Calculated properties

1. Al₄NP₂Bi (No. 25): N12 (remark: doubtful: it relaxed to a cell whose proportions differ from the given one's by over 8%) DOS within ~0.2 eV of EF 0.305 states/eV per atom
2. Eu₄MgSe₂Te₃ (No. 160): DFT-r2SCAN theoretical VBM–CBM gap 0.0 eV
3. TiMoS₃Te (No. 156), P = 4 GPa: HSE06+D3(BJ) theoretical VBM–CBM gap 0.0 eV
4. magnesium yttrium fluoride MgY₂F₈ (No. 12), uniaxial strain ε = +1.5% along [010]: DFT-r2SCAN static relative permittivity 8
5. Ni-Li compound Ni₂Li (No. 164): DFT-HSE06 theoretical VBM–CBM gap 0.0 eV
6. V-W-Pt compound VWPt₂ (No. 12): HISS theoretical VBM–CBM gap 0.0 eV
7. HfGe4SiN8 (R3m): mBJ hole conductivity effective mass (directional harmonic mean) 0.735 m_e
8. GaS (gallium(II) sulfide) (No. 160), biaxial ε∥ = -1.5%, (0001) plane: HSE06+D3(BJ) theoretical VBM–CBM gap 2.5 eV; vs experimental value: GaS (3-layer polytype, R3m): band gap 2.53 eV (nanostructure, optical)
9. Cd2HgSe3 (Cc), +0.75% biaxial strain in the (001) plane: DFT-r2SCAN volume per atom 29 A^3/atom
10. BiSb (bismuth antimonide) (No. 160): HISS lowest zone-centre optic mode frequency (negative when imaginary) 118.4 cm-1
11. GeSe (germanium selenide) (No. 156): sX-LDA theoretical direct gap Eg,dir 1.319 eV; vs experimental value: GeSe (Pnma): smallest direct gap 1.15 eV (single crystal, room-temperature absorption)
12. AgCuHgSiTe4 (I-4): HSEsol average electron effective mass 0.08 m_e
13. Co₃N (tricobalt nitride) (No. 182): DFT-PBEsol (remark: without LO-TO splitting) highest-frequency Γ mode without LO–TO splitting 592 cm-1
14. Mg-Ru-Al compound MgRuAl (No. 47): DFT-PBEsol magnetic moment per atom 0.1 μB/atom
15. Hf2RhCu3 (P4mm): MACE-MPA-0 (machine-learned potential) Hill shear modulus 52.63 GPa, Hill-averaged Young's modulus 139.3 GPa, elastic tensor component C11 164.5 GPa, elastic tensor component C12 128.1 GPa, elastic tensor component C13 89.99 GPa, elastic tensor component C33 239.7 GPa
16. MgHg3SeTe3 (R3m): DFT-r2SCAN (remark: without LO-TO splitting) highest-frequency Γ mode without LO–TO splitting 256 cm-1